Calculated properties

B2 ScPt in Pm-3m | HSE06 hybrid DFT | volume 17.6 Å³/atom; vs experiment: volume 17.48 Å³/atom (diffraction)
manganese metasilicate (MnSiO3) in P21/c | DFT-LDA | volume 11.1 Å³/atom; vs experiment: volume 11.39 Å³/atom (diffraction)
K2EuSiSe5 in P21/c | r²SCAN+D3 | volume 27.8 Å³/atom; vs experiment: volume 28.44 Å³/atom (171 K, diffraction)
potassium triborate (KB3O5) in P21/c | PBE+D3 | volume 12.2 Å³/atom